DFT results

## Hf2Ti2NbN5 (space group R-3m)
r²SCAN results
volume: 10.6 Å³/atom

## Ba4Zn2Al (space group R-3m)
PBEsol results
lowest optical phonon at the zone centre (negative if imaginary): 42.36 cm⁻¹

## LiTaS3 (space group Pnma), +2% biaxial strain in the (010) plane
evGW0@r2SCAN results
calculated band gap: 1.89 eV

## cubic Au₂GdMg (space group Fm3̄m, #225), using the GdAu₂Li cell parameters
HSE06 results
density of states within about 0.2 eV of the Fermi level: 0.530 states/eV per atom
spin polarisation near the Fermi level: -1.41 %
elastic constant C11: 115.7 GPa
elastic constant C12: 79.51 GPa
elastic constant C44: -0.70 GPa
largest spin moment on one atom: 7.174 μB

## rock-salt CdTe (space group Fm-3m), +1.6% uniaxial strain along [001], other dimensions held
CHGNet 0.3.0 (machine-learned potential) results
energy relative to the unstrained cell: 1.199 meV/atom
uniaxial stress, positive in tension: 0.661 GPa

## hexagonal Ni₇Sb (space group P6̄m2, #187)
PBEsol results
formation energy: -0.05 eV/atom

## tetragonal Co₃Cr₂ (space group I4/mmm, #139)
PBEsol results
density: 9.027 g/cm³
mean distance to the nearest neighbour: 2.441 Å
lattice constant a: 2.441 Å
lattice constant c: 17.33 Å
mean distance from the Co site to its 12 nearest neighbours: 2.444 Å

## FePt2Ni (space group P4/mmm), +6.75% shear strain between [110] and [001]
PBEsol results
density of states within about 0.2 eV of the Fermi level: 0.866 states/eV per atom
mean Fermi velocity: 3.331 10⁵ m/s
spin polarisation near the Fermi level: -50.56 %
largest spin moment on one atom: 3.161 μB
energy relative to the unstrained cell: 24.92 meV/atom
shear stress: 8.937 GPa

## tetragonal Ag₄AlCu₃ (space group I4/mmm, #139), +2.4% axial strain in the [001] direction
PBEsol results
volume: 14.5 Å³/atom

## CaNi3CuB (space group P6/mmm)
r²SCAN results
density of states within about 0.4 eV of the Fermi level: 0.358 states/eV per atom

## Cu5Al6 (space group Immm)
rev-vdW-DF2 results
density of states within about 0.4 eV of the Fermi level: 0.277 states/eV per atom

## tetragonal Co₄FeV₃ (space group I4/mmm, #139)
PBEsol+DMFT results
largest lasting moment of a d shell in the paramagnet: 0.751 μB
largest instantaneous moment of a d shell: 1.922 μB
mass enhancement of the quasiparticles: 1.590

## monoclinic IrPtRu₄W₂ (space group C2, #5), ordered C2 structure
r2SCAN+D3(BJ)-ATM+SOC results
remark: doubtful: it includes the strain energy of another functional's geometry
formation energy: -0.24 eV/atom

## orthorhombic Ni₃Pt₃Ti₂ (space group Pmmm, #47)
EAM (force field) results
remark: without LO-TO splitting
highest zone-center phonon frequency: 291 cm-1

## orthorhombic InRe₅ (space group Cmmm, #65)
SevenNet-l3i5 (machine-learned potential) results
bulk modulus: 265 GPa

## trigonal Co₄Fe₂MnPt₂ (space group P3m1, #156), biaxial ε∥ = +2%, (0001) plane
HISS results
remark: doubtful: the cells may be in different spin or electronic states, so their differences needn't come from the stated change
net magnetic moment: 2.15 μB/atom

## orthorhombic ZrO₂ (zirconium dioxide) (space group Pca2₁, #29), +3% biaxial (010) strain at constant perpendicular cell length
revTPSS results
hole mass (harmonic mean over directions): 2.306 m_e

## orthorhombic TiOBr (titanium oxybromide) (space group Pmmn, #59)
LDA results
density of states within about 0.2 eV of the Fermi level: 0.557 states/eV per atom

## orthorhombic GeN₄SnZn₂ (space group Pmn2₁, #31), +2.25% biaxial (010) strain at constant perpendicular cell length
DD-r2SCANH results
calculated band gap: 1.61 eV

## stannite copper cadmium germanium selenide (space group I4̄2m, #121)
r2SCAN0 results
calculated band gap: 1.67 eV
measured: band gap 1.14 eV (powder, external quantum efficiency edge)

## orthorhombic MgSc₃Se (space group Cmmm, #65)
PBEsol results
density of states within about 0.2 eV of the Fermi level: 0.815 states/eV per atom

## InGa3PSb3 (space group Amm2)
rSCAN results
remark: doubtful: the gap is so narrow that the bands may be inverted
hole mass (harmonic mean over directions): 0.068 m_e

## triclinic C₁₄H₁₄N₄O₆ (space group P1̄, #2), under 1.5 GPa
HSE06+D3(BJ) results
calculated smallest direct gap: 3.531 eV

## rhombohedral TaS₂ (tantalum disulfide) (space group R3̄m, #166), under 2 GPa
r2SCAN+D3(BJ) results
volume: 18.9 Å³/atom
measured: TaS2 (Fmm2) at ambient pressure: volume 35.06 Å³/atom (diffraction)

## rhombohedral NiPt (space group R3̄m, #166)
BEEF-vdW results
density of states within about 0.2 eV of the Fermi level: 1.425 states/eV per atom
mean Fermi velocity: 3.254 10⁵ m/s
spin polarisation near the Fermi level: -68.68 %
largest spin moment on one atom: 0.789 μB
measured: Ni0.5Pt0.5 (alloy, Fm-3m): ordered moment 0.28 μB (for Ni, magnetic diffuse neutron scattering)

## orthorhombic As₂CrTi (space group Pmc2₁, #26), using the TiMoAs₂ cell parameters
HSE06 results
density of states within about 0.2 eV of the Fermi level: 0.172 states/eV per atom

## Co2PtCu8 (space group C2/m)
r²SCAN results
formation energy: 0.03 eV/atom

## hcp cobalt, parallel spin configuration
LDA results
volume: 10.0 Å³/atom
measured: Co (P63/mmc): volume 11.07 Å³/atom (diffraction)

## monoclinic B₂Ge₂H₁₂N₂ (space group P2₁/c, #14), under 3 GPa
r2SCAN+rVV10 results
lattice constant a: 4.219 Å
lattice constant b: 7.023 Å
lattice constant c: 10.67 Å
density: 2.372 g/cm³
mean distance to the nearest neighbour: 1.252 Å
shortest distance from B to its first shell of neighbours: 1.210 Å

## monoclinic As₂Nb₃P₂Ta (space group C2, #5), biaxial ε∥ = +1.5%, (001) plane
LDA results
density of states within about 0.2 eV of the Fermi level: 0.170 states/eV per atom

## orthorhombic Ge₄Na₂O₉ (space group Pca2₁, #29)
r²SCAN results
volume: 12.2 Å³/atom
measured: Ge4Na2O9 (P-3c1): volume 11.96 Å³/atom (295 K, diffraction)

## Co2VSi2 (space group I4/mmm), on the lattice of Co2ZrSi2
LAK results
net magnetic moment: 0.61 μB/atom